Simulation summary

At the r²SCAN level, YbCuW2O8 [P2/c] shows a real part of the dielectric function at 633 nm of 6.6 and a dielectric loss factor ε″ at 633 nm wavelength of 0.89.
At the r²SCAN level, YAu4Ga2Al [R-3m] shows a width of the photon-energy range with hyperbolic dispersion of 0.00 eV and a mean imaginary part of the interband dielectric function from 800 to 2500 nm of 52.
At the HSE level, LiRaRhF6 [P312] shows a calculated min. direct gap of 4.60 eV, a calculated energy gap including spin-orbit interaction of 4.46 eV and a calculated minimum direct band gap with spin-orbit coupling of 4.47 eV.
At the HSE level, LiCoPO4 [C2/c] shows a calculated min. direct gap of 4.61 eV. When LiCoPO4 (Pnma) is measured, the optical gap is 4.6 eV (powder, main absorption edge in diffuse reflectance).
At the r²SCAN level, MnPd15Zn4 [P4/mmm] shows a mean Mn Bader volume of 10.7 Å³, a mean Pd Bader volume of 15.7 Å³ and a mean Zn Bader volume of 11.2 Å³.
At the r²SCAN level, TaNb2Pt3 [Pmma] shows an imaginary dielectric function ε2 (interband only) at 0.5 eV of 59, an imaginary dielectric function ε2 (interband only) at 0.75 eV of 55, an imaginary dielectric function ε2 (interband only) at 1 eV of 55, an imaginary dielectric function ε2 (interband only) at 1.25 eV of 45, an imaginary dielectric function ε2 (interband only) at 1.5 eV of 39 and an imaginary dielectric function ε2 (interband only) at 2 eV of 32.
At the r²SCAN level, TiTa2W2Mo4 [C2/m] shows a DOS at the Fermi level (SOC included) of 0.51 per eV per atom.
At the r²SCAN level, Nb2PdSe5 [C2/m] shows a Fermi-level DOS projected onto Pd 4d orbitals (per eV per Pd atom) of 0.18, a Fermi-level DOS projected onto Nb 4d orbitals (per eV per Nb atom) of 0.70 and a Fermi-level DOS projected onto Se 4p orbitals (per eV per Se atom) of 0.15.